crystal; symmetry; case; method; remark; result; experimental value
tetragonal Ba3Ti2O6; I4/mmm; -; r2SCAN; -; calculated band gap 0.0 eV; -
rhombohedral Na3Sn2F6Cl; R-3c; -; HSE06; -; "calculated max. energy gap near E_F 4.226 eV; calculated HOMO-LUMO gap 4.226 eV"; optical gap = 3.88 eV (UV-vis-NIR diffuse reflectance edge)
tetragonal WMoPt2; P4/mmm; neutral Pt vacancy, 32-atom supercell; r2SCAN+SOC; doubtful: the average over energy may be far from the value at the Fermi level itself, and can even change the other way; average DOS within approximately ±0.4 eV of the Fermi level 0.684 states/eV per atom; -
CaV2O5; Pmmn; -; GW (G₀W₀@r2SCAN); -; calculated HOMO-LUMO gap 2.690 eV; -
tetragonal Fe3Pt2Pd (1 0 1) surface; P4/mmm; 10.4-Å-thick slab; MS-PBEl; -; net spin moment 1.7 μ_B/atom; -
orthorhombic Au6Sn3Bi (0 1 0) surface; Cmc2_1; 10.8-Å-thick slab; HSE06; doubtful; average DOS within approximately ±0.2 eV of the Fermi level 0.246 states/eV per atom; -
triclinic Bi3SbAsSe2; P-1; -; PBEsol; -; mean As–neighbor distance (5 nearest neighbors) 2.952 Å; -
Mg3LaY2Ir3; Amm2; -; vdW-DF-C09; -; calculated band gap 0.0 eV; -
Zr6FeSi2; P31m; neutral Si vacancy, 27-atom cell, from the pure elements; HSE06; doubtful: it includes the strain energy of another functional's geometry; formation energy E_f 3.6 eV; -
tetragonal ScNbPd6; P4/mmm; -; N12; -; average DOS within approximately ±0.4 eV of the Fermi level 0.531 states/eV per atom; -
monoclinic Rb4CuAu3O8; Cm; -; r2SCAN; -; E_mix (ref. RbCuO2 and RbAuO2, both Cmcm) 5.646 meV/atom; -
tetragonal CuAl7; P4/mmm; neutral antisite Cu on the Al sublattice (site 3 of 4), Al-rich limit, 32-atom supercell; LDA; doubtful: it includes the strain energy of another functional's geometry; formation energy E_f 0.3 eV; -